Q: What does mBEEF give for a (001) film of ZrTaSi (about 7 Å thick (on the ordered crystal's own axes), with Nb for the outermost Zr)?
A: The E_vac − EF is 3.9 eV.

Q: What does r2SCAN give for the Ti₂MoAu (110) surface [Fm-3m] (8.9 Å thick)?
A: The E_vac − EF is 4.5 eV.

Task: estimate the HSE06 result for the V₃CrMn (001) surface [Cmcm] (6.1 Å thick).
Answer: E_vac − EF 4.8 eV

Q: What does r2SCAN give for the rocksalt TaC (001) surface [Fm-3m] (11.1 Å thick)?
A: The E_vac − EF is 3.6 eV.
As measured, it has a work function of 4.3 eV ((001) face, experiment quoted from Aizawa).

Task: estimate the r²SCAN+SOC result for the CeRuSi₃ (100) surface [I4mm] (10.4 Å thick).
Answer: E_vac − EF 4.1 eV

Q: What does optPBE-vdW give for the Ag₃Cu₇ (101) surface [P4/mmm] (11.2 Å thick)?
A: The E_vac − EF is 4.5 eV.

Q: What does r2SCAN give for the (10-10) surface of Mg3Y3PtPd2 [P-62m] (6.3 Å film)?
A: The E_vac − EF is 3.1 eV.

Q: What does PBEsol give for the HfCoSi (100) surface [P4/nmm] (11.1 Å thick)?
A: The E_vac − EF is 4.1 eV.